{"compound": "InGa3As2Sb2", "space_group": "Amm2, #38", "method": "DFT (PBEsol)", "remark": "without LO-TO splitting", "top zone-centre optical mode [cm-1]": 228}
{"compound": "In2B2P3As", "space_group": "P-4m2", "method": "HSE12s", "remark": "without LO-TO splitting", "top zone-centre optical mode [cm-1]": 686}
{"compound": "γ-SeO2", "method": "PET-MAD-S 1.6+D3(BJ) (machine-learned potential)", "min. optical phonon freq. at Γ (imag. as negative) [cm-1]": 30.92}
{"compound": "Hf2ZnN", "space_group": "P63/mmc, #194", "system": "under an applied pressure of 1.5 GPa", "method": "HSE06 hybrid DFT", "mean atomic volume [Å³ per atom]": 15.6}
{"compound": "B2 PdAl", "space_group": "Pm-3m", "system": "+1.2% biaxial strain in the (001) plane", "method": "HSE06 hybrid DFT", "remark": "doubtful: the k-mesh, or the interpolation on it, may be too coarse", "strain energy [meV/atom]": 2.925, "average in-plane normal stress (+ tensile, − compressive) [GPa]": 2.586}
{"compound": "Ga3Al2BP6", "space_group": "P3m1", "method": "DFT (PBEsol)", "remark": "doubtful", "average ε_∞": 10.02, "zero-frequency electronic refractive index (directional average)": 3.165}
{"compound": "alpha-ThSi2-type LaGe2", "space_group": "I41/amd, #141", "method": "DFT (PBEsol)", "mean atomic volume [Å³ per atom]": 23.3}
{"compound": "HfTi4Mn", "space_group": "C2/m", "system": "-1.2% biaxial strain in the (001) plane", "method": "MACE-MPA-0 (machine-learned potential)", "remark": "without LO-TO splitting", "top zone-centre optical mode [cm-1]": 227}
{"compound": "Li7O2Cl3", "space_group": "I4/mmm, #139", "system": "under an applied pressure of 6 GPa", "method": "DFT (PBEsol)", "remark": "without LO-TO splitting", "top zone-centre optical mode [cm-1]": 700}
{"compound": "CuCdAlS3", "space_group": "Cm, #8", "system": "biaxial ε_∥ = +2%, (001) plane", "method": "MACE-MPA-0 (machine-learned potential)", "mean atomic volume [Å³ per atom]": 21.4}
{"compound": "NBrCl", "space_group": "P-1, #2", "method": "r²SCAN+D3(BJ)", "remark": "doubtful", "hole effective mass (harmonic mean over directions) [m0]": 1.708}
{"compound": "Sc2ZnAl", "space_group": "Cmmm, #65", "method": "r²SCAN+SOC", "calculated electronic band gap [eV]": 0.00}
{"compound": "K2S", "space_group": "Fm-3m", "system": "+2% uniaxial strain along [111]", "method": "DFT (PBEsol)", "min. optical phonon freq. at Γ (imag. as negative) [cm-1]": 124.9, "mean κ_lat (T = 300 K) [W/m-K]": 3.323, "basal-plane (⊥ c) lattice thermal conductivity at T = 300 K [W/m-K]": 3.401, "lattice thermal conductivity κ_L along c at 300 K [W/m-K]": 3.167, "direction-averaged lattice contribution to the thermal conductivity at 300 K with every element isotopically pure [W/m-K]": 3.345}
{"compound": "TiOs2Sn", "space_group": "Fm-3m", "method": "r2SCAN meta-GGA", "D_calc [g/cm³]": 14.61, "average nearest-neighbor distance [angstrom]": 2.723, "a [angstrom]": 6.289, "mean distance d_avg of the 8 nearest atoms from the Sn site [angstrom]": 2.723}
{"compound": "AlSb", "space_group": "P42/mnm, #136", "system": "ε_[110] = -1%, uniaxial", "experiment": "unstrained AlSb (F-43m): smallest direct gap = 2.22 eV", "method": "HSE06 hybrid DFT", "calculated direct gap E_g,dir [eV]": 1.453, "strain energy [meV/atom]": 0.543, "applied uniaxial stress (σ > 0 for tension) [GPa]": -0.542}
{"compound": "Cd2AlBiO6", "space_group": "R3, #146", "method": "r2SCAN meta-GGA", "calculated direct gap E_g,dir [eV]": 0.948}
{"compound": "SrRuTeO6", "space_group": "P312, #149", "system": "ε_[0001] = -2.4%, uniaxial", "method": "DFT (PBEsol)", "mean atomic volume [Å³ per atom]": 13.9}
{"compound": "In2AlAsSb2", "space_group": "I-4m2, #119", "system": "biaxial ε_∥ = +1.5%, (001) plane", "method": "r2SCAN meta-GGA", "remark": "without LO-TO splitting", "top zone-centre optical mode [cm-1]": 313}
{"compound": "AlIn3Te4", "space_group": "Pm-3m", "method": "PET-OMAD-S (machine-learned potential)", "isotropic aggregate V_S [km/s]": 1.715, "Debye temperature from elastic wave velocities [K]": 188.4}
{"compound": "CS2", "space_group": "Cmce, #64", "method": "rev-vdW-DF2", "min. optical phonon freq. at Γ (imag. as negative) [cm-1]": 37.75}
{"compound": "Ti4RhCu", "space_group": "Cmmm, #65", "method": "HSE03+SOC", "electronic density of states near the Fermi level (within about 0.2 eV) [states/eV per atom]": 0.398}
{"compound": "BaSbAsO6", "space_group": "P312, #149", "system": "under an applied pressure of 16 GPa", "method": "DD-r²SCANH", "calculated electronic band gap [eV]": 7.23}
{"compound": "Bi2Te2Se", "space_group": "P21/m, #11", "experiment": "Bi2Te2Se (R-3m): formation enthalpy = -102 kJ/mol (at 298 K, by electromotive force measurements)", "method": "rev-vdW-DF2", "remark": "doubtful: it includes the strain energy of another functional's geometry", "E_f [eV/atom]": -0.20}
{"compound": "Cs2SnCl4IBr", "space_group": "I4mm, #107", "method": "LAK", "mean atomic volume [Å³ per atom]": 34.6}
{"compound": "In3O4I", "space_group": "P4/mmm, #123", "method": "r2SCAN meta-GGA", "D_calc [g/cm³]": 6.634, "average nearest-neighbor distance [angstrom]": 2.313, "a [angstrom]": 3.873, "length of lattice vector c [angstrom]": 8.935, "avg. 1NN shell distance (In site) [angstrom]": 2.216}
{"compound": "MgCd3Hg2Te6", "space_group": "P3m1, #156", "method": "N12", "E_f [eV/atom]": -0.34}
{"compound": "CsPbO6I", "space_group": "P312, #149", "system": "under an applied pressure of 20 GPa", "method": "mBJ", "calculated electronic band gap [eV]": 2.53}
{"compound": "MgHg2Zn3S6", "space_group": "P3m1, #156", "system": "under an applied pressure of 1 GPa", "method": "HSE06 hybrid DFT", "calculated electronic band gap [eV]": 1.88}
{"compound": "Cd5ZnSSe5", "space_group": "R3, #146", "system": "biaxial ε_∥ = -0.5%, (0001) plane", "method": "HSE06 hybrid DFT", "a [angstrom]": 7.349, "length of lattice vector c [angstrom]": 20.93, "D_calc [g/cm³]": 5.365, "average nearest-neighbor distance [angstrom]": 2.531, "minimum first-shell distance around Cd [angstrom]": 2.533, "maximum distance from Cd to its first-shell neighbors [angstrom]": 2.663}
{"compound": "SeOF2", "space_group": "P21/m, #11", "experiment": "SeOF2 (Pca21): volume = 16.44 Å³/atom (diffraction)", "method": "r²SCAN+D3(BJ)", "mean atomic volume [Å³ per atom]": 15.7}
{"compound": "NiWO4", "space_group": "P2/c, #13", "system": "+1.5% (010) biaxial strain, out-of-plane dimension fixed", "experiment": "NiWO4 (P2/c): optical gap = 3.0 eV (from a Tauc plot that assumes an indirect gap, at room temperature, by optical absorption, on a platelet of compacted powder)", "method": "DFT (PBEsol)", "remark": "not the ground state", "calculated electronic band gap [eV]": 0.39}
{"compound": "Ga2AlN3", "space_group": "I-4m2, #119", "system": "ε_[110] = +1.6%, uniaxial", "method": "PET-OMAD-S (machine-learned potential)", "strain energy [meV/atom]": 1.570, "applied uniaxial stress (σ > 0 for tension) [GPa]": 2.852}